DFT results

crystal  space group  system  measured  functional  result
tetragonal BiCuOI$_{2}$  P4/nmm, No. 129  -  -  HSE06+D3  calculated least direct gap 1.08 eV; density 7.58 g/cm³
α-AgGaO2  R-3m  -  band gap 2.38 eV (α, delafossite); AgGaO2 (β, cristobalite structure, Pna21): band gap 2.18 eV  HSE06  calculated least direct gap 3.47 eV; calculated band gap with spin-orbit coupling 2.04 eV
cubic Li$_{2}$SO$_{4}$ (lithium sulfate)  Fd$\bar{3}$m, No. 227  -  -  HSE06  calculated least direct gap 7.62 eV
monoclinic Y$_{4}$N$_{2}$Te$_{3}$  C2/m, No. 12  -  -  HSE06  calculated least direct gap 1.63 eV; calculated band gap with spin-orbit coupling 1.04 eV
ScIn7O12  C2/c  -  -  HSE06  calculated least direct gap 3.10 eV; calculated band gap with spin-orbit coupling 3.02 eV
LaRhO3  R-3c  no spin  LaRhO3 (Pnma): band gap 1.35 eV; LaRhO3 (perovskite, Pnma): density 7.866 g/cm³ (from unit-cell volume)  HSE06  calculated least direct gap 2.27 eV; density 7.87 g/cm³
Mg2CdO3  P-3m1  -  -  HSE06  calculated least direct gap 3.83 eV; calculated band gap with spin-orbit coupling 3.65 eV
monoclinic yttrium cobalt manganese oxide (Y$_{2}$CoMnO$_{6}$)  Cm, No. 8  -  -  HSE06  calculated least direct gap 2.57 eV; density 5.15 g/cm³; energy above competing phases 53 meV/atom
rhombohedral radium titanium oxide (Ra$_{4}$TiO$_{6}$)  R$\bar{3}$c, No. 167  -  -  HSE06  calculated least direct gap 3.50 eV
trigonal Pb$_{19}$Ti$_{6}$RuO$_{14}$I$_{36}$  P3, No. 143  -  -  HSE06  calculated least direct gap 2.23 eV
orthorhombic calcium magnesium tin telluride (Ca$_{3}$MgSnTe$_{5}$)  Imm2, No. 44  -  -  r2SCAN+rVV10  calculated least direct gap 1.40 eV
tetragonal thorium aluminum carbide (ThAl$_{4}$C$_{4}$)  I4/m, No. 87  -  -  r2SCAN  calculated least direct gap 0.57 eV
Ge3SiO  P3  -  -  HSE06  calculated least direct gap 0.94 eV
rhombohedral Na$_{9}$Ag$_{3}$BiNb$_{3}$O$_{16}$  R3m, No. 160  -  -  HSE06  calculated least direct gap 1.33 eV
orthorhombic NaGeSi$_{2}$As$_{3}$  Pnma, No. 62  -  -  r2SCAN+rVV10  calculated least direct gap 1.43 eV
monoclinic gallium titanium vanadium oxide (GaTi$_{2}$VO$_{8}$)  Pc, No. 7  -  -  HSE06  calculated least direct gap 3.04 eV; calculated band gap with spin-orbit coupling 3.01 eV
Cu3TaTeSe3  R3m  -  -  HSEsol  calculated least direct gap 2.82 eV; density 6.55 g/cm³; energy above competing phases -1 meV/atom
monoclinic Al$_{2}$Te$_{3}$ (aluminum telluride)  Cc, No. 9  -  Al2Te3 (hexagonal, P63mc): band gap 2.2 eV, density 4.5 g/cm³  HSE06  calculated least direct gap 2.30 eV; density 4.45 g/cm³; energy above competing phases 22 meV/atom
tetragonal MgTe$_{2}$O$_{5}$  P4$_{2}$/nbc, No. 133  -  -  HSE06  calculated least direct gap 4.61 eV
zirconium nickel tin half-Heusler  -  -  smallest direct gap 1.0 eV (half-Heusler, single crystal, optical reflectivity with Kramers-Kronig analysis), band gap 0.66 eV (half-Heusler, single crystal, ARPES)  HSE06  calculated least direct gap 1.23 eV; calculated band gap with spin-orbit coupling 0.58 eV
rhombohedral Al$_{4}$SiCN$_{4}$  R3m, No. 160  -  -  HSEsol  calculated least direct gap 4.92 eV; density 3.31 g/cm³; energy above competing phases 23 meV/atom
cubic copper protactinium selenide (Cu$_{3}$PaSe$_{4}$)  P$\bar{4}$3m, No. 215  -  -  HSE06  calculated least direct gap 1.30 eV; calculated band gap with spin-orbit coupling 1.25 eV
orthorhombic sodium neptunium oxide (NaNpO$_{4}$)  Cmmm, No. 65  -  -  HSE06  calculated least direct gap 2.79 eV
triclinic niobium vanadium oxide (NbV$_{7}$O$_{20}$)  P1, No. 1  -  -  HSE06  calculated least direct gap 3.14 eV
triclinic MoSb$_{2}$O$_{8}$  P$\bar{1}$, No. 2  -  -  HSE06  calculated least direct gap 1.99 eV
Hf3Sn2O8  P21/c  -  -  HSE06  calculated least direct gap 1.86 eV; calculated band gap with spin-orbit coupling 1.79 eV
cubic thorium ruthenium telluride (ThRuTe)  F$\bar{4}$3m, No. 216  -  -  HSE06  calculated least direct gap 1.10 eV
AgPH2  P3121  -  -  HSE06  calculated least direct gap 3.71 eV
trigonal BeSi$_{4}$Te  P3m1, No. 156  -  -  HSE06  calculated least direct gap 1.70 eV; calculated band gap with spin-orbit coupling 0.91 eV
trigonal Ba$_{2}$ZnWO$_{6}$ (barium zinc tungstate)  P$\bar{3}$m1, No. 164  -  -  HSE06  calculated least direct gap 4.40 eV
tetragonal magnesium hafnium oxide (MgHf$_{4}$O$_{9}$)  I$\bar{4}$, No. 82  -  -  r2SCAN  calculated least direct gap 5.01 eV
HgIn2Se4  I-4  -  band gap 1.58 eV (experimental column of Table 2)  HSE06  calculated least direct gap 1.45 eV; calculated band gap with spin-orbit coupling 1.31 eV